Calculated properties

HSE06 run on Rh2In2Sn in P-3m1, -1.5% biaxial strain in the (0001) plane finished: lowest optical phonon at the zone centre (negative if imaginary) = 121.8 cm⁻¹
SOGGA run on Ca2ScTaO6 in P4/mmm finished: lowest optical phonon at the zone centre (negative if imaginary) = -221.8 cm⁻¹, mean electronic relative permittivity = 4.886, long-wavelength refractive index (mean over directions) = 2.210, birefringence (extraordinary less ordinary index) = 0.008
GFN1-xTB (tight binding) run on CoSi in Pnma, biaxially strained by +2.4% in the (001) plane (remark: doubtful: it relaxed to a cell whose proportions differ from the given one's by over 8%) finished: lowest optical phonon at the zone centre (negative if imaginary) = 104.2 cm⁻¹
PBEsol run on PdCuAsO in P4/nmm finished: lowest optical phonon at the zone centre (negative if imaginary) = 29.12 cm⁻¹
PBEsol run on Na2TaSBr5 in I4mm finished: lowest optical phonon at the zone centre (negative if imaginary) = -57.45 cm⁻¹, mean electronic relative permittivity = 4.083, long-wavelength refractive index (mean over directions) = 2.021
rVV10 run on GeZr2S3Se3 in P3m1, biaxially strained by -0.75% in the (10-10) plane finished: lowest optical phonon at the zone centre (negative if imaginary) = 22.55 cm⁻¹
HSE06 run on V5Os in Cmmm finished: lowest optical phonon at the zone centre (negative if imaginary) = 188.6 cm⁻¹
PBEsol run on Mg3Sb2 in P-3m1, uniaxial [0001] strain of +1.5% finished: lowest optical phonon at the zone centre (negative if imaginary) = 74.52 cm⁻¹, mean lattice thermal conductivity at 300 K = 1.574 W/(m K), lattice thermal conductivity across the c axis at 300 K = 1.476 W/(m K), mean lattice thermal conductivity at 300 K with a single isotope of each element = 1.581 W/(m K); vs observed: Mg3Sb2 (P-3m1): thermal conductivity 1.4 W/(m K) (300 K, lattice part, undoped p-type, approximate); unstrained Mg3Sb2 (P-3m1): thermal conductivity 1.55 W/(m K) (single crystal, in the basal plane, steady state below 300 K)
PET-MAD-S 1.6 (machine-learned potential) run on BaSnF6 in Fm-3m, biaxially strained by -1.6% in the (001) plane finished: lowest optical phonon at the zone centre (negative if imaginary) = -53.03 cm⁻¹
PBEsol run on fluorite-type PtGa2 in Fm-3m finished: lowest optical phonon at the zone centre (negative if imaginary) = 166.4 cm⁻¹, electron-phonon coupling constant λ = 0.673, electrons' mean free path at 300 K = 7.654 nm
r2SCAN run on AgCuAl2Te4 in I-4, biaxially strained by +2% in the (100) plane finished: lowest optical phonon at the zone centre (negative if imaginary) = 45.69 cm⁻¹, mean electronic relative permittivity = 8.221, long-wavelength refractive index (mean over directions) = 2.867
PBEsol run on Ag2Sc2S3Se in C2, biaxially strained by +2% in the (001) plane, cell otherwise fixed finished: lowest optical phonon at the zone centre (negative if imaginary) = 31.12 cm⁻¹, mean electronic relative permittivity = 6.967, long-wavelength refractive index (mean over directions) = 2.639
PBEsol run on Sc2CrMn2Fe in C2/m (remark: doubtful) finished: lowest optical phonon at the zone centre (negative if imaginary) = 134.8 cm⁻¹
HSE06 run on Cd4Zn3S6Se in R3m, under an applied pressure of 4 GPa finished: lowest optical phonon at the zone centre (negative if imaginary) = 23.09 cm⁻¹
r2SCAN run on IrCu3Ag2 in P-3m1 finished: lowest optical phonon at the zone centre (negative if imaginary) = 42.37 cm⁻¹
PET-OMAD-S (machine-learned potential) run on Ta2Pt2In in I4/mmm finished: lowest optical phonon at the zone centre (negative if imaginary) = 66.04 cm⁻¹